Calculated properties

Compound; Space group; Case; Method; Remark; Result; observed
orthorhombic ordered W0.25Mo0.75S2; Imm2; -3% [001] uniaxial strain; rev-vdW-DF2; -; theoretical band gap 0.90 eV; -
stannite-type Cu2CoSiS4; -; P = 10 GPa; HSE06 hybrid DFT; -; largest spin moment on one atom 2.333 μB; -
Ce3ZrO8; C2/m; -; DFT (PBEsol); without LO-TO splitting; highest zone-center phonon frequency 576 cm⁻¹; -
tetragonal Fe6PtNi; P4/mmm; biaxial ε∥ = -2%, (001) plane; optB88-vdW; -; net magnetic moment 2.08 μB per atom; -
cubic K2AgFeF6; Fm-3m; -; SCAN; -; net magnetic moment 0.50 μB per atom; -
Ag2YAuCl6; Fm-3m; -; PW91; -; volume 29.2 Å³ per atom; -
anti-NiAs-type niobium nitride; -; (0001) biaxial strain, ε∥ = +1%, ε⊥ = 0; DFT (PBE); without LO-TO splitting; highest zone-center phonon frequency 625 cm⁻¹; -
trigonal Al6PN5; P31m; -; r2SCAN meta-GGA; -; mean electron effective mass 0.31 electron masses; -
cubic ordered InSb0.25As0.75; P-43m; biaxial ε∥ = +2%, (001) plane; DFT (PBEsol); without LO-TO splitting; highest zone-center phonon frequency 199 cm⁻¹; -
hexagonal ordered In0.5Ga0.5S; P-6m2; -; r2SCAN+D3(BJ); -; mean electron effective mass 0.20 electron masses; -
trigonal tungsten disulfide (WS2); P-3m1; P = 3 GPa; vdW-DF; -; "density of states within about 0.2 eV of the Fermi level 0.396 states/eV per atom; mean Fermi velocity 4.194 10⁵ m/s; enthalpy relative to the R3m structure 278.4 meV/atom"; -
cubic aluminum phosphide; -; biaxial ε∥ = +1.6%, (110) plane; DFT (PBE); doubtful; mean electron effective mass 0.34 electron masses; -
cubic AgIn5S8; F-43m; -; SevenNet-0 (machine-learned potential); -; volume 23.7 Å³ per atom; -
orthorhombic germanium monosulfide; Pnma; -; rVV10; -; formation energy -0.44 eV per atom; formation enthalpy -69 kJ/mol (298 K)
rhombohedral LaAlO3; R-3c; -; DFT-LDA; without LO-TO splitting; highest zone-center phonon frequency 778 cm⁻¹; -
cubic potassium hexafluorosilicate; -; +1.5% [111] uniaxial strain; DFT (PBEsol); -; "lattice constant a 8.108 Å; density 2.745 g/cm³; mean distance to the nearest neighbour 1.963 Å; shortest distance from K to its first shell of neighbours 2.868 Å; longest distance from K to its first shell of neighbours 2.907 Å; mean transverse strain -0.394 %"; "unstrained K2SiF6 (J1_1 (K2PtCl6 type), Fm-3m): a = 8.19 Å (diffraction); unstrained K2SiF6 (cubic, Fm-3m): density 2.66 g/cm³"
trigonal CdHgZnS3; P3m1; -; DFT (PBEsol); -; theoretical smallest direct gap 0.446 eV; -
rhombohedral NbMoAl10; R-3; -2% [0001] uniaxial strain; DFT (PBEsol); -; "lattice constant a 4.989 Å; lattice constant c 25.80 Å; density 4.109 g/cm³; mean distance to the nearest neighbour 2.686 Å; shortest distance from Al to its first shell of neighbours 2.678 Å; longest distance from Al to its first shell of neighbours 2.983 Å"; -
monoclinic BiSb3SeTe5; Cm; biaxial ε∥ = -1%, (001) plane; r2SCAN+D3(BJ); -; "longest distance from Te to its first shell of neighbours 3.229 Å; strain normal to the (001) plane 1.099 %"; -
orthorhombic ordered Sb0.5P1.5Ga; Imm2; -; PET-OMat-S (machine-learned potential); -; volume 22.7 Å³ per atom; -
YNbO4; P2/c; -; HSEsol; -; theoretical band gap 4.90 eV; YNbO4 (C2/c): band gap 4.1 eV (powder, absorption edge and luminescence excitation)
InTe; -; sheet; HSEsol; -; theoretical band gap 2.36 eV; -
orthorhombic MnCrNiO4; Cmcm; -; PBE+U; -; volume 12.0 Å³ per atom; -
monoclinic MnPO3; C2/m; -; r2SCAN meta-GGA; doubtful: it includes the strain energy of another functional's geometry; formation energy -2.03 eV per atom; -